DFT results

ScZn2SbSO5 [No. 1] by SCAN+rVV10 (remark: doubtful: it includes the strain energy of another functional's geometry) => energy of formation -1.97 eV per atom
PdPt2TeS4Se [P1] by rVV10 => energy of formation -0.36 eV per atom
ordered Cd0.25Hg0.25Zn0.5Te [No. 115] by PBEsol => energy of formation -0.32 eV per atom
Ca2MgNAs [No. 123] by optPBE-vdW => energy of formation -1.10 eV per atom
TiMo3 intermetallic [No. 71] by OFR2 => energy of formation -0.14 eV per atom
lutetium platinum boride (LuPt3B) [No. 99] by HSE06 => energy of formation -1.05 eV per atom
A15 Zr3Sn by MS-B86bl => energy of formation -0.43 eV per atom
Cr2Ru intermetallic [No. 227] by WC (remark: doubtful: it includes the strain energy of another functional's geometry) => energy of formation 0.05 eV per atom
Hg2SeTe [P3m1] by MACE-MPA-0 (machine-learned potential) => energy of formation -0.19 eV per atom
AuBeAs [P63mc] by BEEF-vdW => energy of formation 0.06 eV per atom
ordered Cs0.5Rb0.5NaSe [No. 99] by rSCAN (remark: doubtful: it includes the strain energy of another functional's geometry) => energy of formation -1.27 eV per atom
Na2RbPS4 [No. 121] by PET-OMat-S (machine-learned potential) => energy of formation -0.94 eV per atom
barium radium strontium sulfide (BaRaSr4S6) [No. 12] by HSE06 => energy of formation -2.28 eV per atom
calcium aluminum nitride (Ca2AlN4) [No. 139] by r2SCAN+D3(BJ) => energy of formation -0.16 eV per atom
zirconium titanium aluminum silicide (Zr3Ti3Al2Si) [No. 189] by PET-OMAD-S (machine-learned potential) => energy of formation -0.48 eV per atom
Cd2BeSeTe2 [No. 156] by PBEsol => energy of formation -0.40 eV per atom
SrZn2P4 [I4/mmm] by HSE06 (remark: doubtful: it includes the strain energy of another functional's geometry) => energy of formation -0.26 eV per atom
Sc2Co [I4/mcm] by r²SCAN => energy of formation -0.16 eV per atom [experiment: formation enthalpy -80.09 kJ/mol (powder, direct synthesis calorimetry)]
Ba2Al7Sn intermetallic [No. 115] by OFR2 => energy of formation -0.31 eV per atom
ordered Ga0.4Al0.6As0.6Sb0.4 [No. 44] by r²SCAN => energy of formation -0.40 eV per atom
calcium gallium selenide (CaGa2Se4) [No. 97] by PBEsol => energy of formation -0.97 eV per atom
NbIO4F2 [No. 1] by r2SCAN+D3(BJ) => energy of formation -1.91 eV per atom
Zr2TiOs3 intermetallic [No. 164] by PBEsol => energy of formation -0.56 eV per atom
francium zinc antimonide (Fr4ZnSb2) [No. 166] by HSE06 => energy of formation -0.45 eV per atom